DFT results

compound, symmetry, system, lab value, method, remark, formation energy from the elements [eV per atom]
WRuNiSi3, R3m, -, -, PBEsol, -, -0.22
Y2HfP3, I4/mmm, -, -, r2SCAN, -, -1.69
LaCo2Ga5, Immm, -, -, WC, doubtful: it includes the strain energy of another functional's geometry, -0.48
CoNi3Cu2, Pmn21, -, -, HSE06, doubtful: it includes the strain energy of another functional's geometry, 0.01
Nb2Fe, I4/mmm, -, -, N12, doubtful: it includes the strain energy of another functional's geometry, 0.00
Ba2LaFeO6, Fm-3m, -, -, WC, not the ground state, -2.62
Au2Cu2Sn, P4/mbm, -, -, LDA, doubtful: it includes the strain energy of another functional's geometry, -0.03
FeRuCo4Ga8, P4/mmm, -, -, r2SCAN, doubtful, -0.19
In6GaN7, I-4m2, -, -, PBEsol, -, -0.05
CaPdNiP2, I-4m2, -, -, MS-B86bl, doubtful: it includes the strain energy of another functional's geometry, -0.77
orthorhombic ruthenium diboride, -, -, -, LDA, doubtful: it includes the strain energy of another functional's geometry, -0.29
Ba2TaS2Se2, I4/mmm, -, -, PET-OMat-S (machine-learned potential), -, -1.60
Sr4S3, R-3m, -, -, HSE06, doubtful: it includes the strain energy of another functional's geometry, -1.96
NiYb, Pnma, -, "formation enthalpy = -56 kJ/mol, or -0.2902 eV/atom (direct reaction calorimetry)", BEEF-vdW, doubtful: it includes the strain energy of another functional's geometry, -0.30
CdPtSi, Pnma, -, -, PBEsol, -, -0.41
NbCr2Se6, C2/m, -, -, r²SCAN+rVV10, -, -0.78
SrRhZnIn, R3m, -, -, r²SCAN+D3(BJ), -, -0.41
In2Ga2Se3Te, Pm, "sheet, 1 layer", -, rVV10, -, -0.38
ZrNbSb, I4/mmm, -, -, mBEEF, doubtful: it includes the strain energy of another functional's geometry, -0.63
HfScGe2Sb2, Imma, -, -, PET-OMAD-S (machine-learned potential), -, -0.58
TiAl2, Pmmn, -, -, PET-MAD-S 1.6 (machine-learned potential), -, -0.20
In2BSb3, I-4m2, -, -, r²SCAN+SOC, doubtful: it includes the strain energy of another functional's geometry, 0.18
SnGe3C6, R3m, -, -, r²SCAN+rVV10, -, 1.04
Sc3MnAl3Si2, P-62m, -, -, SevenNet-0 (machine-learned potential), not the ground state, -0.65
Sr2AgPdNi4Au4, C2, -, -, r2SCAN, -, -0.24
Fe5Ag3PtNi, Pmm2, -, -, PBEsol, -, 0.23
M'-type lutetium orthotantalate, -, -, -, PBEsol, -, -3.32
Zr12PdIn3, P4/mmm, -, -, WC, doubtful: it includes the strain energy of another functional's geometry, -0.26
Ti4V3C3N4, R3m, -, -, N12, doubtful: it includes the strain energy of another functional's geometry, -1.00
SrCaAg4Al4, Imma, -, -, BEEF-vdW, doubtful: it includes the strain energy of another functional's geometry, -0.19
MgSc5N6, C2/m, -, -, r²SCAN-L, doubtful: it includes the strain energy of another functional's geometry, -1.83
MgRh6SiAs3, P-6m2, -, -, PBEsol, -, -0.66